DFT results

DFT (PBE) gives Mn2SrO4 (C2/c, no. 15) (+1.5% uniaxial strain along [100]) a largest on-site spin moment of 2.957 μB, an E_strain of 0.508 meV atom⁻¹ and an axial stress under uniaxial loading (tensile positive) of 0.851 GPa.

Buckingham (force field) predicts that rutile TiO2 (P4_2/mnm, no. 136) (-1.2% biaxial strain in the (100) plane) has an E_strain of 2.872 meV atom⁻¹ and a mean in-plane normal stress in the tension-positive convention of -3.820 GPa.

DFT (PBEsol) predicts that wurtzite CuCl has a calculated band gap of 0.59 eV. Measurements on CuCl (F-43m) find a band gap of 3.4 eV.

DFT-LDA predicts that antifluorite SnMg2 (remark: doubtful) has a longitudinal sound velocity v_l (polycrystalline) of 4.944 km/s, a shear sound speed (polycrystalline) of 2.958 km/s and an elastic-constant Debye temperature T_D of 335.0 K. In experiments on it, the Debye temperature is 240 K (300 K).

DFT (PBEsol) gives a 2D form of Sb2Se3 an ionisation energy of 5.39 eV.

DFT (PBE) predicts that TaMo3 (Pm-3m) has a lowest Γ-point phonon frequency excluding acoustic modes (imaginary reported as negative) of 98.76 1/cm.

DFT (PBE) gives ordered Ge0.75Si0.25O2 (C2/m, no. 12) (remark: without LO-TO splitting) a top zone-centre optical mode of 816 1/cm.

DFT-LDA gives Al2CuNi (Cmmm, no. 65) a D(E) averaged from about 0.4 eV below to about 0.4 eV above E_F of 0.321 states/eV per atom.

DFT (PBE) gives 4H-SiC a lattice constant a of 3.094 angstrom, a unit-cell edge length c of 10.13 angstrom, a mass density of 3.172 g/cm^3, an average nearest-neighbour interatomic distance of 1.894 angstrom, a minimum first-shell distance around C of 1.893 angstrom and a longest center-to-vertex distance in the C coordination polyhedron of 1.905 angstrom. As measured, SiC (P63mc) has a = 3.079, c = 10.073 Å (4H) and a density of 3.21 g/cm³ (4H).

GW (G0W0@PBE) predicts that ordered Ga0.75Al0.25N (P3m1, no. 156) (-1.5% uniaxial strain along [0001]) has a calculated smallest direct gap of 3.414 eV. When Ga0.75Al0.25N (alloy, P63mc) is measured, the band gap is 3.95 eV (film, 106 nm, 300 K, spectroscopic ellipsometry).

RPBE predicts that alpha-LiFeO2-type InLiO2 (+2.4% biaxial strain in the (001) plane) has an average volume per atom of 12.0 A^3/atom.

DFT (PBEsol) gives PbAg2P2O7 (P-1, no. 2) a longest center-to-vertex distance in the O coordination polyhedron of 1.635 angstrom.

SevenNet-0 (machine-learned potential) gives Ag5In3O4 (Pm, no. 6) (remark: without LO-TO splitting) a top zone-centre optical mode of 486 1/cm.

MACE-MPA-0 (machine-learned potential) gives Ti2N2O (Cmc2_1, no. 36) an average volume per atom of 16.9 A^3/atom.

DFT (PBEsol) gives KF (Fm-3m) (+1.5% uniaxial strain along [111], other dimensions held) a calculated band gap of 6.05 eV. As measured, unstrained KF (Fm-3m) has a band gap of 10.8 eV.

rev-vdW-DF2 predicts that BN (Fmm2, no. 42) (-1% uniaxial strain along [010]) has a lowest Γ-point phonon frequency excluding acoustic modes (imaginary reported as negative) of 742.4 1/cm.